Within r2SCAN, ScSiGeNbTe8 in Cm (remark: doubtful: it includes the strain energy of another functional's geometry) is found to have an alloy formation enthalpy from the Cm parent compounds ScGe2NbTe8 and ScSi2NbTe8 of 9.582 meV/atom.
Within MACE-MPA-0+D3(BJ) (machine-learned potential), PbCdI4 in P2/m is found to have a wavenumber of the lowest-lying optical phonon at the Brillouin zone centre (negative if imaginary) of 32.92 cm-1.
Neutral silicon on the carbon site in CSi5 in P-6m2 (C-rich limit, 36-atom supercell) was studied in PBEsol, where its E_f equals -2.07 eV.
Within r2SCAN+D3(BJ), an iodine substitutional on selenium (site 1 of 3) in ordered InSe0.75S0.25 in P3m1 (substituted fraction x = 1/12) (remark: doubtful: the moment doesn't fit the electron count, so bands are partly filled on this k-mesh) is found to have a total spin magnetic moment of the cell of 0.778 Bohr magnetons and a max. atomic spin moment m_s of 0.048 Bohr magnetons.
The (010) surface of LiNb2O5 in Pmmn (film thickness 18.2 Å) was studied in r2SCAN, where its E_vac − E_F equals 3.11 eV.
In2AlGa2As5 in P1 was studied in MACE-MPA-0 (machine-learned potential), where its VRH shear modulus G equals 25.83 GPa, its Hill Young's modulus E_H equals 67.64 GPa, its largest normal-mode wavenumber at the simulation cell's Brillouin-zone center equals 322.6 cm-1 and its alloy formation enthalpy from the C2 parent compounds In2Ga3As5 and In2Al3As5 equals -0.004 meV/atom.
The (10-10) surface of TaTiB2 in R-3m (film thickness 3.7 Å) was studied in AM05, where its E_vac − E_F equals 2.96 eV.
Li2SrGeS4 in I-42m ((001) biaxial strain, ε_∥ = +0.8%) was studied in PBE, where its computed maximum bandgap in the neighbourhood of the Fermi energy equals 2.076 eV and its computed energy gap between occupied and unoccupied states equals 2.076 eV. Experiment gives unstrained Li2SrGeS4 (I-42m) a band gap of 3.75 eV (powder, optical absorption edge).